{"formula": "orthorhombic LaTaO4", "case": "tellurium atom occupying a tantalum lattice site, 1 in 4", "xc": "DFT-r2SCAN", "calculated maximum gap around the Fermi energy [eV]": 1.603, "calculated ε(lowest unoccupied) − ε(highest occupied) [eV]": 0.435}
{"formula": "6H-ZnS", "xc": "DFT-PBEsol", "calculated maximum gap around the Fermi energy [eV]": 2.107, "calculated ε(lowest unoccupied) − ε(highest occupied) [eV]": 2.107, "expt.": "band gap = 3.84 eV (6H)"}
{"formula": "Ga3AlP2As2", "sg": "Amm2", "case": "neutral P vacancy (next to 4 Ga), 32-atom cell", "xc": "DFT-HSE06", "calculated maximum gap around the Fermi energy [eV]": 0.898, "calculated ε(lowest unoccupied) − ε(highest occupied) [eV]": 0.000}
{"formula": "WSSe", "sg": "Pnnm, No. 58", "case": "neutral antisite selenium on the tungsten sublattice, 24-atom cell", "xc": "r2SCAN+D3(BJ)", "calculated maximum gap around the Fermi energy [eV]": 0.440, "calculated ε(lowest unoccupied) − ε(highest occupied) [eV]": 0.129, "expt.": "WSSe (P3m1): optical gap = 1.84 eV (film, 1 layer, photoluminescence band centre)"}
{"formula": "Cu2CdGeTe4", "sg": "I-42m, No. 121", "xc": "DFT (LDA)", "calculated maximum gap around the Fermi energy [eV]": 0.353, "calculated ε(lowest unoccupied) − ε(highest occupied) [eV]": 0.000}
{"formula": "KVS2O8", "sg": "R-3", "case": "neutral O vacancy (4-fold site), 36-atom cell", "xc": "PBEsol0", "remark": "doubtful", "calculated maximum gap around the Fermi energy [eV]": 3.918}
{"formula": "Be3Zn3SeTe5", "sg": "P3m1", "case": "B substituting for Be (site 1 of 3), 1 in 9", "xc": "DFT-r2SCAN", "calculated maximum gap around the Fermi energy [eV]": 1.154, "calculated ε(lowest unoccupied) − ε(highest occupied) [eV]": 0.000}
{"formula": "Mg2C", "sg": "Fm-3m, No. 225", "case": "chlorine atom occupying a carbon lattice site, 1 in 16", "xc": "mBEEF", "calculated maximum gap around the Fermi energy [eV]": 0.648, "calculated ε(lowest unoccupied) − ε(highest occupied) [eV]": 0.000}
{"formula": "Bi2MoO6", "sg": "P42/mnm", "xc": "DFT-r2SCAN", "calculated maximum gap around the Fermi energy [eV]": 1.044, "calculated ε(lowest unoccupied) − ε(highest occupied) [eV]": 1.044, "expt.": "Bi2MoO6 (orthorhombic Aurivillius (gamma), Pca21): band gap = 2.48 eV (powder, UV-vis diffuse reflectance)"}
{"formula": "GdS2", "sg": "P21/c, No. 14", "case": "bismuth atom occupying a sulfur lattice site (next to 5 Gd), 1 in 16", "xc": "DFT-HSE06", "calculated maximum gap around the Fermi energy [eV]": 0.597, "calculated ε(lowest unoccupied) − ε(highest occupied) [eV]": 0.597, "M_tot per cell [μB]": 55, "largest local spin magnetic moment μ_spin [μB]": 6.871}
{"formula": "Sr2Sb2O7", "sg": "Imma", "xc": "DFT-HSE06", "calculated maximum gap around the Fermi energy [eV]": 3.401, "calculated ε(lowest unoccupied) − ε(highest occupied) [eV]": 3.401, "expt.": "band gap = 4.3 eV (orthorhombic, powder, UV-vis diffuse reflectance)"}
{"formula": "CuAlTe2", "sg": "I-42d, No. 122", "xc": "GW (G0W0 from r2SCAN)", "calculated maximum gap around the Fermi energy [eV]": 1.874, "calculated ε(lowest unoccupied) − ε(highest occupied) [eV]": 1.874, "expt.": "band gap = 2.06 eV"}